With Stillinger-Weber (force field), we obtain for a sheet of MoS2 (on the lattice of MoSe2) (remark: without LO-TO splitting) a top optical phonon of 502 cm⁻¹.

Calculations on orthorhombic Rb₂CaSnIBr₅ (Pmmm) with PBE+D3(BJ) yield a computed smallest direct gap of 1.076 eV.

Calculations on rock salt CaO (Fm3̄m) with PW91 yield a computed band gap of 3.7 eV. In the lab, CaO (Fm-3m) shows a band gap of 7.0 eV.

Calculations on tetragonal CuH₂N (I4̄) (at a pressure of 2 GPa) with GGA-PBEsol yield a hole mass (harmonic mean over directions) of 2.397 m_e.

With PBEsol+D3, we obtain for hexagonal Cu₃Sn (P6̄m2) a density of states within about 0.2 eV of the Fermi level of 0.421 states/eV per atom.

With GGA-PBE, we obtain for cubic LiIn (Pm3̄m) (lattice fixed to that of LiPb) an elastic constant C44 of 22.44 GPa and a Poisson's ratio (Hill average) of 0.238.

With HSE06@PBE, we obtain for rhombohedral HfSi₃O₈ (R3m) a computed band gap of 6.2 eV.

Calculations on CsRbSnCl6 (F-43m) with GGA-PBE yield a computed band gap of 2.5 eV.

Calculations on orthorhombic TiSi (Cmmm) with PET-MAD-S 1.6 (machine-learned potential) (remark: without LO-TO splitting) yield a top optical phonon of 363 cm⁻¹.

Calculations on orthorhombic Ta₂CuAl (Pmmm) with GGA-PBE yield a lattice constant a of 2.844 Å, a lattice constant b of 4.020 Å, a lattice constant c of 5.594 Å, a density of 11.74 g/cm³ and a mean distance to the nearest neighbour of 2.784 Å.

Calculations on hcp Nb (P6₃/mmc) with r²SCAN yield a density of states within about 0.2 eV of the Fermi level of 1.267 states/eV per atom and a mean Fermi velocity of 5.287 10⁵ m/s.

Calculations on geikielite (MgTiO₃) ((0001)-plane biaxial strain: +2%, cell clamped out of plane) with GGA-PBEsol yield a computed smallest direct gap of 3.482 eV. In experiments on unstrained MgTiO3 (R-3), the band gap is 3.7 eV (298 K).

With r²SCAN, we obtain for monoclinic ordered Sn₀.₄Si₀.₆ (Cm) ((001)-plane biaxial strain: -1%) a volume of 25 Å³ per atom.

With GGA-PBE, we obtain for monoclinic ordered In₀.₂₅Ga₀.₂₅Al₀.₅N (Cm) ((001)-plane biaxial strain: -1.6%) an energy relative to the unstrained cell of 6.574 meV/atom and a mean in-plane stress, positive in tension of -5.198 GPa.

With PBEsol+D3(BJ), we obtain for monoclinic ordered MgIn₀.₅Al₁.₅O₄ (Cm) ((100)-plane biaxial strain: -1.6%) a hole mass (harmonic mean over directions) of 3.760 m_e.

With optB88-vdW, we obtain for CLYC (Cs₂LiYCl₆) (+2% axial strain in the [110] direction) a volume of 29 Å³ per atom. As measured, unstrained Cs2LiYCl6 (Fm-3m) has a volume of 28.82 Å³/atom (diffraction).